First-principles data

strontium ruthenium niobium oxide (Sr2RuNbO6) (space group P4/mmm, No. 123) / SCAN (remark: doubtful) / spin polarisation near the Fermi level: -83.94 %
Pd-Ni compound PdNi5 (space group R32, No. 155), ferromagnetic / DFT (PBEsol) / spin polarisation near the Fermi level: -74.05 % / largest spin moment on one atom: 0.760 μB
lanthanum titanium gallium oxide (La2TiGaO6) (space group P4/mmm, No. 123) / DFT (PBEsol) (remark: doubtful) / spin polarisation near the Fermi level: 56.39 %
palladium cobalt ruthenium germanide (PdCo2RuGe2) (space group P-6m2, No. 187) / DFT (PBE) / spin polarisation near the Fermi level: -49.53 % / largest spin moment on one atom: 1.260 μB
K2ReF4Cl2 (space group P4/mmm, No. 123), under 1.5 GPa / vdW-DF-cx / spin polarisation near the Fermi level: -10.60 % / largest spin moment on one atom: 2.407 μB
tungsten niobium vanadium oxide (WNb2VO8) (space group Pm, No. 6) / DFT (PBEsol) / spin polarisation near the Fermi level: 20.77 % / largest spin moment on one atom: 1.204 μB
Co-Ru compound CoRu (space group R-3m, No. 166) / DFT (r2SCAN) (remark: not the ground state; doubtful) / spin polarisation near the Fermi level: -13.39 % / largest spin moment on one atom: 1.819 μB
A15 vanadium-gallium (space group Pm-3n, No. 223) / DFT (PBE) (remark: doubtful) / spin polarisation near the Fermi level: -4.55 % / largest spin moment on one atom: 0.185 μB
VS2, sheet, -1.5% uniaxial strain in its plane, at right angles to a shortest lattice vector / DFT (PBEsol) / spin polarisation near the Fermi level: -6.07 % / largest spin moment on one atom: 0.666 μB / energy relative to the unstrained cell: 2.027 meV/atom / uniaxial stress, positive in tension: -1.474 N/m
strontium iron tin oxide (SrFe2SnO6) (space group P4/mmm, No. 123) / DFT (r2SCAN) / spin polarisation near the Fermi level: 25.23 % / largest spin moment on one atom: 3.331 μB
vanadium tin selenide (VSnSe4), two-dimensional structure / DFT (PBE) (remark: doubtful) / spin polarisation near the Fermi level: 61.85 % / largest spin moment on one atom: 1.000 μB
MgCu4Sn-type MgGdNi4 / DFT (PBEsol) / spin polarisation near the Fermi level: 4.08 % / largest spin moment on one atom: 6.807 μB
zirconium vanadium nitride (ZrVN2) (space group P4/mmm, No. 123) / DFT-LDA (remark: doubtful) / spin polarisation near the Fermi level: 19.59 % / largest spin moment on one atom: 0.386 μB
lithium iron palladium oxide (Li3Fe3PdO8) (space group R-3m, No. 166), +0.8% biaxial strain parallel to (0001) / DFT (PBEsol) / spin polarisation near the Fermi level: -11.34 % / largest spin moment on one atom: 3.778 μB / energy relative to the unstrained cell: 0.967 meV/atom / mean in-plane stress, positive in tension: 2.281 GPa
lanthanum yttrium vanadium oxide (LaYV2O6) (space group P4/mmm, No. 123) / DFT (r2SCAN) (remark: not the ground state; doubtful) / spin polarisation near the Fermi level: 99.50 % / largest spin moment on one atom: 1.350 μB
FeF2 (space group P42/mnm) / DFT (PBEsol) (remark: not the ground state) / spin polarisation near the Fermi level: -100 % / largest spin moment on one atom: 3.668 μB; vs measured: ordered moment = 3.93 μB (rutile, single crystal, for Fe, high-energy nonresonant magnetic x-ray diffraction)
Co-Pt-Mn compound Co3Pt2Mn (space group P4/mmm, No. 123) / DFT (PBEsol) / spin polarisation near the Fermi level: -7.19 % / largest spin moment on one atom: 2.180 μB
titanium(III) bromide (TiBr3), two-dimensional structure, constrained to the TiCl3 lattice / DFT (PBEsol) (remark: doubtful: the average over energy may be far from the value at the Fermi level itself, and can even change the other way) / spin polarisation near the Fermi level: 95.50 %
lanthanum vanadium trioxide (LaVO3) (space group Pm-3m, No. 221) / PBEsol+U (remark: doubtful) / spin polarisation near the Fermi level: 22.86 % / largest spin moment on one atom: 0.483 μB; vs measured: LaVO3 (distorted perovskite, Pnma): ordered moment = 1.3 μB (for V, neutron scattering)
Ce2BiO2 (space group I4/mmm) / SCAN / spin polarisation near the Fermi level: 73.54 % / largest spin moment on one atom: 0.695 μB
Heusler TiCo2Sn (space group Fm-3m, No. 225), under 4.5 GPa / DFT (PBE) (remark: doubtful: the average over energy may be far from the value at the Fermi level itself, and can even change the other way) / spin polarisation near the Fermi level: 69.00 %
rubidium chromium fluoride (Rb2CrF6) (space group Fm-3m, No. 225), +3% biaxial strain parallel to (001) / revTPSS / spin polarisation near the Fermi level: 100 % / largest spin moment on one atom: 1.913 μB / energy relative to the unstrained cell: -1.608 meV/atom / mean in-plane stress, positive in tension: 0.465 GPa
cubic perovskite barium ruthenium trioxide (space group Pm-3m, No. 221) / DFT-LDA / spin polarisation near the Fermi level: 0.72 %
Fe3MnPtNi (space group P3m1) / DFT-LDA (remark: doubtful) / spin polarisation near the Fermi level: 7.91 %